PBE+D3(BJ) run on WReS₃Te in P3m1, #156 finished: net moment = 0.05 μB/atom
r2SCAN meta-GGA run on RuTiAl2 in Fm-3m, on the lattice of RuNiAl2 finished: net moment = 0.14 μB/atom
GGA-PBEsol run on Fe₂Co₂Ni in R3m, #160 finished: net moment = 1.74 μB/atom
GGA-PBE run on FeZnSSe in Cm, #8 finished: net moment = 0.00 μB/atom
GGA-PBEsol run on Fe₂CoNiB₂ in Pma2, #28, ε_biax = +1.5% in the (001) plane, all other strains zero finished: net moment = 0.79 μB/atom
GGA-PBE run on Co2NiC in I-42m finished: net moment = 0.56 μB/atom
RPBE run on face-centered cubic Co finished: net moment = 1.66 μB/atom; vs observed: saturation moment per atom = 1.7 μB (close-packed cubic)
LDA (VWN) run on PtFeNi6 in Fm-3m finished: net moment = 0.86 μB/atom
GGA-PBEsol run on Co₂PdNi₂ in R3̄m, #166, +2% (0001) biaxial strain finished: net moment = 1.02 μB/atom
GGA-PBEsol run on post-perovskite CaIrO₃, +0.8% (001) biaxial strain finished: net moment = 0.11 μB/atom; vs observed: unstrained CaIrO3 (Cmcm): saturation moment per atom = 0.008 μB (polycrystal, 5 K, SQUID magnetometry)
r²SCAN+rVV10 run on MnRu₂Al in I4/mmm, #139, ε_biax = -3% in the (001) plane, all other strains zero finished: net moment = 0.00 μB/atom
GGA-PBE run on CrFe₃Si₄ in R3, #146 finished: net moment = 0.20 μB/atom
LAK run on Mn₃SSe₂ in C2/m, #12, +1.5% (010) biaxial strain finished: net moment = 0.00 μB/atom
LDA+U run on Li₂FeO₃ in Cmc2₁, #36, +2% (100) biaxial strain finished: net moment = 0.00 μB/atom
r²SCAN+rVV10 run on CrMnBi₂ in P3̄m1, #164 finished: net moment = 1.81 μB/atom
r2SCAN meta-GGA run on Sr2FeO3F in P4/nmm, +0.5% biaxial strain in the (001) plane finished: net moment = 0.68 μB/atom
r2SCAN meta-GGA run on TlNiO₃ in Pnma, #62 finished: net moment = 0.20 μB/atom
GGA-PBE run on SmH3O3 in P63/m finished: net moment = 0.71 μB/atom
GGA-PBEsol run on CuNi in R-3m, on the lattice of PdNi finished: net moment = 0.08 μB/atom
GGA-PBE run on MnS in P6₃/mmc, #194, -1.6% strain applied along the [112̄0] axis finished: net moment = 0.00 μB/atom
GGA-PBE run on NbFe₆Ge₆ in P6/mmm, #191 finished: net moment = 0.91 μB/atom
GGA-PBEsol run on VFeN2 in P-4m2 finished: net moment = 0.15 μB/atom
GGA-PBE run on AlInMnNi in P4/mmm, +2% biaxial strain in the (001) plane finished: net moment = 0.71 μB/atom
DFT-LDA run on SrRu2HfO6 in R32, on the lattice of SrAl2HfO6 finished: net moment = 0.00 μB/atom
GGA-PBE run on CuTlO₂ in R3̄m, #166, with the lattice vectors of NaTlO₂ finished: net moment = 0.02 μB/atom
PBE+U run on HfMn9O20 in C2/m finished: net moment = 0.91 μB/atom
PBE+U run on Li3BiCo2O6 in C2/m finished: net moment = 0.00 μB/atom
GGA-PBEsol run on CdMnPI in Cm, #8, +1% (001) biaxial strain finished: net moment = 0.00 μB/atom
GGA-PBEsol run on Mo₃Fe₃AlGe in Pm, #6, +0.8% (010) biaxial strain finished: net moment = 0.77 μB/atom
r2SCAN meta-GGA run on NaLaRu₂O₆ in P4/mmm, #123 finished: net moment = 0.00 μB/atom
GGA-PBEsol run on CsCuVN₂ in P4̄m2, #115, with the lattice vectors of RbCuVN₂ finished: net moment = 0.07 μB/atom
PW91 run on MnWF₆ in R3̄, #148, ε_biax = +1.6% in the (0001) plane, all other strains zero finished: net moment = 0.38 μB/atom